Calculated properties

We ran PET-OMAD-S (machine-learned potential) on InBAlAs3 (space group #44) and found that its isotropic shear modulus μ (Hill approximation) is 36.35 GPa and its VRH Young's modulus is 94.04 GPa. When In4PAs3 (space group R3m) is calculated with r2SCAN, the E_f is -0.4 eV atom⁻¹. We ran revTPSS on trirutile NiTa2O6 (AFM, alternating (001) planes) (remark: doubtful: it includes the strain energy of another functional's geometry) and found that its total energy minus that of the run with ferromagnetic starting moments is 2.04 meV per Ni atom. Experimentally, Cs2SrV4O12 (P4/mmm) has a volume of 18.41 Å³/atom (diffraction). When Cs2SrV4O12 (space group #123) is calculated with PBE+U, the V/N is 20 Å^3/atom. When a 2D sheet of VReSe2S2 is calculated with PW91 (remark: doubtful), the CBM depth below vacuum is 4.3 eV. We ran LDA on Pt2NiZn (space group #12) and found that its V/N is 13 Å^3/atom. We ran r2SCAN on Sb2SeTe2 (space group C2/m) (remark: doubtful: it includes the strain energy of another functional's geometry) and found that its E_f is -0.1 eV atom⁻¹. When SnGe2C (space group #187) is calculated with PW91 (remark: without LO-TO splitting), the ω_max(Γ) is 598 1/cm. We ran LDA on orthorhombic SiSe2 (remark: doubtful: it relaxed to a cell whose proportions differ from the given one's by over 8%) and found that its conduction-band effective mass is 0.49 m_0. We ran PBEsol on wurtzite GaSb (space group #186) (under biaxial strain of -2% in the (10-10) plane) and found that its lowest zone-center optical phonon frequency (negative if imaginary) is 31.93 1/cm. We ran LDA on Ba3Mg2Zr3Sb10 (space group #38) and found that its density of states within about 0.4 eV of the Fermi energy is 0.570 states/eV per atom. We ran r2SCAN on GaInB2N4 (space group #123) and found that its calculated E_gap is 0.0 eV. We ran PBEsol on Sr2InTaO6 (space group #225) and found that its conduction-band effective mass is 0.36 m_0. When ReWMo2O12 (space group #107) (-1.2% uniaxial strain parallel to [001]) is calculated with PBEsol (remark: doubtful), the E(ε) − E(0) is 1.462 meV/atom. When Ti4NiP (space group P4/mcc) is calculated with PBEsol, the V/N is 14 Å^3/atom. When Hf2NbCN2 (space group #44) is calculated with PET-OMat-S (machine-learned potential), the E_f is -1.4 eV atom⁻¹.